Calculated properties

r²SCAN+rVV10 run on Hf₆TeSe₃ in Amm2, orthorhombic, on the lattice of Ti6TeSe3 finished: mean NN distance = 2.699 Å, mean first-shell distance ⟨R⟩ for the Hf site = 3.019 Å
PBEsol run on Pd-Au-Zn compound PdAuZn in I4mm, tetragonal finished: Debye temperature derived from elastic moduli = 212.8 K
mBEEF run on Rb2KAlF6 in P-3m1 finished: effective mass of electrons = 0.77 m_0
r2SCAN run on Sn₂F₃Cl in Cmcm, orthorhombic (remark: doubtful: two programs disagree under PBEsol) finished: average volume per atom = 21.1 Å3/atom [measured: Sn2F3Cl (P212121): volume = 20.39 Å³/atom (diffraction)]
r2SCAN run on Hf₂V₂CN₂ in Imm2, orthorhombic finished: ρ(300 K) = 86.7 μΩ cm
r2SCAN run on hafnium tantalum carbide (HfTa₂C₃) in P-3m1, trigonal finished: theoretical density = 11.79 g/cc, mean NN distance = 2.157 Å, lattice parameter along the a axis = 3.736 Å, unit-cell edge length c = 13.43 Å, average Ta-site bond length (4 nearest neighbors) = 2.168 Å
PBEsol run on strontium zirconate (SrZrO₃) in R-3, rhombohedral finished: mean clamped-ion dielectric constant = 4.070, directionally averaged long-wavelength refractive index = 2.018, birefringence (ne − no) = -0.122
PET-OMat-S (machine-learned potential) run on NaAlSnTe₃Se in P1, triclinic finished: GH = 6.74 GPa, modulus of elasticity (Hill average) = 17.53 GPa, maximum zone-centre vibrational frequency of the computational cell = 341.5 cm-1, excess enthalpy over a mechanical mixture of I-4 NaAlSnSe₄ and I-4 NaAlSnTe₄ = 0.792 meV/atom, Poisson's ratio from the Hill-averaged bulk and shear moduli = 0.300, longitudinal sound velocity vl (polycrystalline) = 2.408 km/s
HSE06 run on monoclinic HfO2 in P21/c, +3% uniaxial strain along [001], other dimensions held finished: computed direct gap Eg,dir = 5.795 eV [measured: unstrained HfO2 (monoclinic, P21/c): smallest direct gap = 5.61 eV (powder, 300 K, diffuse reflectance)]
WC run on hcp iron finished: average volume per atom = 10.0 Å3/atom [measured: Fe (Im-3m): volume = 11.70 Å³/atom (8 K, diffraction)]
PET-OMAD-S (machine-learned potential) run on ilmenite-type MgGeO3 in R-3 finished: average volume per atom = 9.8 Å3/atom [measured: volume = 9.67 Å³/atom (diffraction)]
PBEsol run on MgZrZn2 in Amm2 finished: bulk modulus K = 84 GPa